Simulation summary

compound	space group	system	method	remark	result	experiment
CdZnO2	Cm	-3% biaxial strain in the (001) plane	DFT (r2SCAN)	doubtful	E(ε) − E(0) 10.21 meV per atom	-
In3Ga2Sb5	R3m	-	DFT (PBEsol)	-	mean atomic volume 32.2 Å^3/atom	-
CrFeZnTl	P4mm	-	SCAN	not the ground state	total DOS at the Fermi energy 0.682 states/eV per atom; average vF 3.212 10⁵ m/s; spin polarisation near the Fermi level -9.97 %; highest spin magnetic moment among all atomic sites 3.303 Bohr magnetons	-
Li2TiSiO5	P4/nmm	-0.75% biaxial strain in the (001) plane	PET-OMat-S (machine-learned potential)	-	mean atomic volume 10.4 Å^3/atom	-
HfZrTi2NbN5	Imm2	-	vdW-DF-cx	-	theoretical VBM–CBM gap 0.00 eV	-
K2TeBrF6	Fm-3m	-	DFT (r2SCAN)	-	heat of formation -2.13 eV/atom	-
CaCuGaP2	I-4m2	-	DFT (PBEsol)	-	mean atomic volume 17.6 Å^3/atom	-
Sc5InN6	C2/m	+2% biaxial strain in the (001) plane	PET-MAD-S 1.6+D3(BJ) (machine-learned potential)	-	E(ε) − E(0) 11.20 meV per atom; mean in-plane stress (negative in compression) 7.477 GPa	-
cubic LaAlO3	-	-	SevenNet-0 (machine-learned potential)	-	mean atomic volume 11.1 Å^3/atom	volume = 11.08 Å³/atom (diffraction)
ScNbGe2	Amm2	-	DFT (PBE)	-	heat of formation -0.40 eV/atom	-
RuAsN	Pmn21	-	PET-OMat-S (machine-learned potential)	-	G_Hill 135.1 GPa; isotropic Young's modulus in the Voigt–Reuss–Hill (VRH) scheme 332.9 GPa; polycrystalline Poisson's ratio ν (Hill average) 0.232; vL (polycrystal) 6.853 km/s; aggregate shear-wave velocity VS 4.048 km/s; Debye temperature derived from elastic moduli 571.5 K	-
ScNbPTe2	R3m	-	PBE+D3(BJ)	-	heat of formation -0.91 eV/atom	-
ScGaAl2N4	P3m1	-	PET-OMAD-S (machine-learned potential)	-	wavenumber of the lowest-lying optical phonon at the Brillouin zone centre (negative if imaginary) 53.98 1/cm	-
LaYTa2O8	C2	+0.75% (001) biaxial strain	DFT (PBE)	-	cell length a 7.219 Å; unit-cell edge length b 11.41 Å; cell parameter along the c axis 5.157 Å; volumetric mass density 7.399 g/cm^3; average distance from each atom to its closest neighbor 1.982 Å; shortest bond length from O to its first coordination sphere 1.868 Å	-
CaZnBr4	P2/m	-	rev-vdW-DF2	-	volumetric mass density 4.103 g/cm^3; average distance from each atom to its closest neighbor 2.708 Å; cell length a 6.263 Å; unit-cell edge length b 3.953 Å; cell parameter along the c axis 6.950 Å; cell angle beta (conventional cell) 90.38 deg	-
CaCu2PbSe4	I-4	-	DFT (PBEsol)	doubtful	density of states within about 0.2 eV of the Fermi energy 0.351 states/eV per atom	-
NaMgBi	P4/nmm	-	DFT (r2SCAN)	-	elastic stiffness constant C13 13.59 GPa; elastic stiffness constant C33 48.28 GPa; elastic stiffness constant C44 12.58 GPa; polycrystalline Poisson's ratio ν (Hill average) 0.252; vL (polycrystal) 3.102 km/s; aggregate shear-wave velocity VS 1.786 km/s	-
MgCd2Zn3O6	Cm	at 5 GPa	GLLB-SC	-	theoretical smallest direct gap 2.078 eV	-
moissanite-6H (SiC)	-	starting from P63mc structure 1	MEAM (force field)	-	mean atomic volume 10.4 Å^3/atom	volume = 10.36 Å³/atom (6-layer polytype, diffraction)
Cd2SeTe	P-4m2	-	DFT (LDA)	-	mean atomic volume 30.1 Å^3/atom	-
GeSi9C2	Cm	-3% (010) biaxial strain	PET-OMAD-S (machine-learned potential)	-	mean atomic volume 15.8 Å^3/atom	-
LaBiAl2O6	P42/mcm	at 8 gigapascals	DFT (PBEsol)	-	cell length a 5.242 Å; cell parameter along the c axis 7.527 Å; volumetric mass density 7.994 g/cm^3; average distance from each atom to its closest neighbor 1.992 Å; shortest bond length from La to its first coordination sphere 2.456 Å; largest La–ligand distance in the first coordination shell 2.840 Å	-
LiOsO3	R-3c	+1.5% (10-10) biaxial strain	DFT (PBE)	-	mean atomic volume 10.3 Å^3/atom	-
TaW2CN2	Amm2	-	MACE-MPA-0 (machine-learned potential)	-	heat of formation -0.41 eV/atom	-